DFT results

PtRu3Ge2Si2 [Amm2] was studied in DFT-PBE, where its ΔE<sub>f</sub> equals -0.29 eV/atom.
Ga<sub>3</sub>N<sub>2</sub>Sb [P3m1] was studied in MACE-MPA-0 (machine-learned potential), where its ΔE<sub>f</sub> equals -0.19 eV/atom.
Sc2Ge2Se5 [P-3m1] was studied in DFT-r2SCAN (remark: doubtful: it includes the strain energy of another functional's geometry), where its ΔE<sub>f</sub> equals -1.11 eV/atom.
Within DFT-PBEsol, GaAlScN<sub>3</sub> [Cm] is found to have a ΔE<sub>f</sub> of -1.23 eV/atom.
β-silicon nitride [P6<sub>3</sub>/m] (starting from the P63/m structure) was studied in DFT-PBE (remark: doubtful: it includes the strain energy of another functional's geometry), where its ΔE<sub>f</sub> equals -1.09 eV/atom. Experiment gives Si3N4 (P63/m) a formation enthalpy of -1.226 eV/atom (powder, 298.15 K, fluorine combustion calorimetry).
Sn<sub>3</sub>MgO<sub>4</sub> [P4mm] was studied in vdW-DF-cx (remark: doubtful: it includes the strain energy of another functional's geometry), where its ΔE<sub>f</sub> equals -1.68 eV/atom.
AlNaTe<sub>2</sub> [I4/mcm] was studied in PET-OMat-S+D3(BJ) (machine-learned potential), where its ΔE<sub>f</sub> equals -0.67 eV/atom.
Within PET-OMat-S (machine-learned potential), CuTi<sub>3</sub> [Pm-3n] is found to have a ΔE<sub>f</sub> of -0.05 eV/atom.
Within DFT-PBE, NbVN2 [Pmm2] is found to have a ΔE<sub>f</sub> of -1.08 eV/atom.
Within DFT (LDA), L12 Ni3Ge [Pm-3m] is found to have a ΔE<sub>f</sub> of -0.31 eV/atom. Experimentally, it has a formation enthalpy of -117 kJ/mol.
Within MACE-MPA-0 (machine-learned potential), TiHfSiGe [Pmma] (remark: doubtful) is found to have a ΔE<sub>f</sub> of -0.44 eV/atom.
Within DFT-PBEsol, PbGe<sub>4</sub>Se<sub>3</sub>Te<sub>2</sub> [R3m] is found to have a ΔE<sub>f</sub> of -0.22 eV/atom.
NiRuTa<sub>2</sub>Si<sub>2</sub> [R-3m] was studied in DFT-PBE (remark: doubtful: it includes the strain energy of another functional's geometry), where its ΔE<sub>f</sub> equals -0.09 eV/atom.
TaSbO<sub>5</sub> [P2/m] was studied in MS2, where its ΔE<sub>f</sub> equals -2.18 eV/atom.
AlGaSb<sub>2</sub> [P3m1] was studied in RPBE, where its ΔE<sub>f</sub> equals -0.19 eV/atom.
Al<sub>3</sub>B<sub>5</sub>As<sub>8</sub> [Pm] was studied in rev-vdW-DF2, where its ΔE<sub>f</sub> equals 0.12 eV/atom.